Benchmark for β-TlInS2

Direct gap. Calculations give 2.15 eV with HSE06, 1.78 eV with r2SCAN+rVV10, 1.78 eV with r²SCAN and 2.71 eV with evGW0 from r2SCAN. In the lab it is 2.58 eV (smallest direct gap, layered, 10 K, absorption and reflection spectroscopy) and 2.28 eV (smallest direct gap, monoclinic layered, 300 K, optical measurements).

Electronic dielectric constant. Calculations give 6.19 with r²SCAN and 6.65 with r2SCAN+rVV10 shifted to the HSE06 gap. Experiment gives 6.55 (in the basal plane, 300 K, Wemple-DiDomenico fit to the visible and near-infrared index).

Band gap. Calculations give 2.38 eV with DD-RSH-CAM with spin-orbit coupling, 1.78 eV with r2SCAN+rVV10, 1.78 eV with r²SCAN, 2.15 eV with HSE06 and 2.71 eV with evGW0. Measurements give 2.2 eV (indirect) and 2.28 eV (layered, fundamental absorption edge).